Simulation summary

compound & symmetry & system & theory & remark & result & lab value \\
\hline
Ti$_6$TaIn$_5$ & Cmmm & - & r²SCAN & - & cell length a 4.321 angstrom; b-axis length 13.17 angstrom; c 7.890 angstrom; mass per unit volume 7.709 g/cm^3; mean nearest-neighbour distance 2.894 angstrom; separation of the closest pair of atoms 2.857 angstrom & - \\
Sn3TeSe8 & R-3m & - & TM & - & D(E) averaged from about 0.4 eV below to about 0.4 eV above E$_F$ 0.137 states/eV per atom & - \\
ScAuIn & - & (11$\bar{2}$0) slab, roughly 9 Å in thickness, outermost In sites occupied by Mg & GGA-PBEsol & - & calculated band gap 0.00 eV & - \\
RbK5As2 & No. 156 & - & mBEEF & doubtful: it includes the strain energy of another functional's geometry & E$_{form}$ -0.40 eV per atom & - \\
La$_3$Ni$_2$N$_3$P$_2$(100) surface & I4/mmm & 7.5 Å thick & r²SCAN & - & calculated band gap 0.00 eV & - \\
LaCuS$_2$ & Pnma & - & SevenNet-l3i5 (machine-learned potential) & - & atomic volume 23.5 A^3/atom & LaCuS2 (P21/c): volume = 20.70 Å³/atom (diffraction) \\
HfRu$_3$C & Pm$\bar{3}$m & neutral vacant ruthenium site, periodic cell with 40 atoms & r²SCAN & - & mean outward displacement of first-shell atoms from the defect site -0.210 angstrom; maximum host-atom displacement 0.210 angstrom & - \\
La$_2$Ni$_4$GeP$_3$ & P$\bar{4}$m2 & - & r²SCAN & - & cell length a 4.083 angstrom; c 9.431 angstrom & - \\
VNi14Ge & P4/mmm & neutral Ni vacancy (site 1 of 5), 32-atom cell & r2SCAN+rVV10 & doubtful & D(E) averaged from about 0.4 eV below to about 0.4 eV above E$_F$ 0.932 states/eV per atom; spin polarization P close to the Fermi level -59.43 %; net magnetic moment of the simulation cell (spin only) 11.55 μB; maximum site-projected spin moment 0.941 μB & - \\
Ru$_8$SiGe$_7$ & R3 & - & optB86b-vdW & doubtful: it includes the strain energy of another functional's geometry & ΔE$_{mix}$ vs. P213 RuSi and P213 RuGe 5.960 meV/atom & - \\
BiIn$_2$SbTe$_6$ & - & neutral vacant tellurium site (site 5 of 6) in a sheet, pure-element reservoirs, 20-atom supercell & HSE & doubtful: it includes the strain energy of another functional's geometry & formation energy 1.01 eV & - \\
HfVO4 & P2/c & neutral Li interstitial, 24-atom cell & OFR2 & - & net magnetic moment of the simulation cell (spin only) 5 μB; maximum site-projected spin moment 1.419 μB & - \\
Sc$_4$Ir$_2$PdZn & R$\bar{3}$m & neutral vacant zinc site, periodic cell with 32 atoms & r²SCAN & - & D(E) averaged from about 0.4 eV below to about 0.4 eV above E$_F$ 0.512 states/eV per atom & - \\
Ga$_3$AlPAs$_3$ & Pmm2 & neutral gallium-on-phosphorus antisite defect, pure-element reservoirs, 32-atom supercell & GGA-PBEsol & - & formation energy 2.72 eV & - \\
silica & C2 & substitutional vanadium impurity at the silicon site (site 4 of 4), V doping level: 12.5% & HSE & doubtful & calculated max. energy gap near E$_F$ 2.933 eV & undoped SiO2 (quartz, P3121): band gap = 9.0 eV (approximate) \\
Ca$_3$Sn$_2$O$_7$ & Cmc2$_1$ & substitutional sulfur impurity at the oxygen site (next to 2 Ca and 2 Sn), substituted fraction x = 1/14 & rSCAN & doubtful: it includes the strain energy of another functional's geometry & substitutional energy 3.45 eV & - \\
TiHfCN(110) surface & P4/mmm & 8.8 Å thick & r²SCAN & - & mean nearest-neighbour distance 2.135 angstrom; distance between the top and bottom atomic planes of the slab 6.719 angstrom; separation of the closest pair of atoms 2.027 angstrom & - \\
Sr3PtPd8 & C2/m & neutral Sr vacancy (16-fold site), 36-atom cell, from the pure elements & HSE & doubtful: it includes the strain energy of another functional's geometry & formation energy 3.22 eV & - \\
MgInBi & F$\bar{4}$3m & neutral native magnesium interstitial, periodic cell with 24 atoms & GGA-PBEsol & doubtful & net magnetic moment of the simulation cell (spin only) 0.265 μB; maximum site-projected spin moment 0.009 μB & - \\
Fe3Ge & Fm-3m & Zn substituting for Ge, 1 in 8 & GGA-PBEsol & - & net magnetic moment of the simulation cell (spin only) 42.27 μB; maximum site-projected spin moment 2.532 μB & - \\
copper metasilicate & Pmma & substitutional molybdenum impurity at the copper site, substituted fraction x = 1/6 & r²SCAN & not the ground state; doubtful: it includes the strain energy of another functional's geometry & substitutional energy 0.79 eV & - \\
Y$_2$CoNiB$_2$N$_2$ & P$\bar{4}$m2 & neutral vacant yttrium site, periodic cell with 32 atoms & MS0 & - & D(E) averaged from about 0.4 eV below to about 0.4 eV above E$_F$ 0.222 states/eV per atom & - \\
Ta$_3$AlC$_2$ & P6$_3$/mmc & substitutional silicon impurity at the carbon site, substituted fraction x = 1/16 & GGA-PBEsol & - & D(E) averaged from about 0.4 eV below to about 0.4 eV above E$_F$ 0.225 states/eV per atom & - \\
Cd3Zn5S4Se4 & P3m1 & Sb substituting for Se (site 1 of 4), 1 in 12 & r²SCAN & - & calculated max. energy gap near E$_F$ 0.787 eV; calculated E$_{LUMO}$ − E$_{HOMO}$ 0.000 eV & - \\
Cr$_2$Rh$_3$Zn(110) surface & P4/mmm & 6.3 Å thick & HSE & doubtful & work function 4.41 eV & - \\
In$_5$Al$_3$Sb$_8$ & Cm & neutral vacant antimony site (site 6 of 8), pure-element reservoirs, 48-atom supercell & GGA-PBEsol & doubtful & formation energy 1.86 eV & - \\
Zr$_3$RuZn$_2$(10$\bar{1}$0) surface & P$\bar{3}$m1 & 8.0 Å thick & r²SCAN & - & work function 3.79 eV & - \\
Ni$_3$Se$_4$O$_{10}$Cl$_2$ & C2/m & substitutional gallium impurity at the selenium site, substituted fraction x = 1/8 & GGA-PBEsol & not the ground state & net magnetic moment of the simulation cell (spin only) 11 μB; maximum site-projected spin moment 1.515 μB & - \\
MgZn2-type KAg$_2$(10$\bar{1}$0) surface & - & 14.9 Å thick & GGA-PBEsol & - & E$_{surf}$ 0.36 J/m² & - \\
Ni7Sn8 & P2/m & neutral Ni-on-Sn antisite (next to 7 Ni), 30-atom cell, Ni-rich & SevenNet-l3i5 (machine-learned potential) & - & formation energy 0.68 eV & - \\
Co$_2$HfSi$_2$ & I4/mmm & substitutional rhenium impurity at the silicon site, substituted fraction x = 1/10 & GGA-PBEsol & - & D(E) averaged from about 0.4 eV below to about 0.4 eV above E$_F$ 0.633 states/eV per atom & - \\
americium oxychloride(100) surface & P4/nmm & 3.9 Å thick & GGA-PBEsol & doubtful & D(E) averaged from about 0.2 eV below to about 0.2 eV above E$_F$ 1.096 states/eV per atom; spin polarization P close to the Fermi level 100 % & - \\